{"compound": "L12 Pt3Cd", "system": "substitutional Ga impurity at the Cd site (Ga_Cd), 1 of 8 replaced", "method": "r²SCAN", "lattice parameter a [Å]": 3.999, "avg. dopant–NN distance (12 neighbors) [Å]": 2.776, "per-atom volume change ΔV/V_0 [%]": -0.836}
{"compound": "monoclinic GeSi2N4", "space_group": "Cc", "system": "substitutional B impurity at the Si site (B_Si) (site 2 of 2), 1 of 8 replaced", "method": "TASK", "largest local magnetic moment (spin contribution) [Bohr magnetons]": 0.061}
{"compound": "PbGe", "space_group": "P3m1", "system": "Bi substituting for Pb (site 1 of 3), 1 in 12", "method": "PBE", "electronic DOS in a window of about ±0.4 eV centered on the Fermi energy [states/eV per atom]": 0.442}
{"compound": "trigonal Ga2AlAs3", "space_group": "P3m1", "system": "substitutional Si impurity at the Ga site (Si_Ga) (site 1 of 2), 1 of 8 replaced", "method": "PBE", "theoretical widest gap in the density of states around E_F [eV]": 0.309, "theoretical electronic gap between occupied and empty levels [eV]": 0.000}
{"compound": "orthorhombic BaSi", "space_group": "Cmcm", "method": "PBE", "mean atomic volume [Å^3/atom]": 31.7, "experiment": "volume = 30.97 Å³/atom (diffraction)"}
{"compound": "trigonal Sr3Si6N2O12", "space_group": "P-3", "method": "r²SCAN", "effective mass of electrons [m0]": 0.49}
{"compound": "WSeTe", "system": "neutral Te vacancy in a sheet, 36-atom cell", "method": "rSCAN", "remark": "doubtful", "E_vac − E_CBM [eV]": 4.41}
{"compound": "monoclinic ZrTi2SnTe8", "space_group": "P2/m", "method": "LDA", "electronic DOS in a window of about ±0.4 eV centered on the Fermi energy [states/eV per atom]": 0.518}
{"compound": "tetragonal CuO", "space_group": "P4_2/mmc", "method": "PBEsol", "electronic DOS in a window of about ±0.2 eV centered on the Fermi energy [states/eV per atom]": 0.559, "average electron speed at the Fermi level [10⁵ m/s]": 2.970}
{"compound": "GaAl3As3Bi", "space_group": "R3m", "system": "(11-20) surface, 4.1 Å film", "method": "r²SCAN", "E_vac − E_CBM [eV]": 3.55}
{"compound": "Hf2PdAl3", "space_group": "R-3m", "system": "Ag substituting for Pd, 1 in 4", "method": "PBE", "lattice parameter a [Å]": 5.327, "unit-cell parameter c [Å]": 12.67, "avg. dopant–NN distance (6 neighbors) [Å]": 2.652, "per-atom volume change ΔV/V_0 [%]": 0.721}
{"compound": "orthorhombic ordered Hf0.25Zr0.75O2", "space_group": "Pmm2", "system": "substitutional vanadium impurity at the Zr site (site 2 of 2), 1 of 6 replaced", "method": "PBE0", "remark": "doubtful", "theoretical widest gap in the density of states around E_F [eV]": 3.639}
{"compound": "orthorhombic TiRuO4", "space_group": "Cmmm", "method": "PBEsol", "lattice parameter a [Å]": 6.441, "lattice parameter b [Å]": 6.463, "unit-cell parameter c [Å]": 3.009, "mass per unit volume [g/cm3]": 5.646, "mean NN distance [Å]": 1.954, "mean interatomic distance between ruthenium and its 6 nearest neighbouring atoms [Å]": 1.958}
{"compound": "tetragonal LaCuOSe", "space_group": "P4/nmm", "system": "substitutional Pb impurity at the La site (Pb_La), 1 of 8 replaced", "method": "SevenNet-l3i5 (machine-learned potential)", "substitution energy E_sub [eV]": 5.42}
{"compound": "WC-type TaAs", "system": "(11-20) surface, slab thickness = 8.4 Å", "method": "PBEsol", "remark": "doubtful", "electronic DOS in a window of about ±0.2 eV centered on the Fermi energy [states/eV per atom]": 0.352}
{"compound": "HfWO4", "space_group": "P4/mmm", "method": "PBEsol", "electronic DOS in a window of about ±0.2 eV centered on the Fermi energy [states/eV per atom]": 0.702}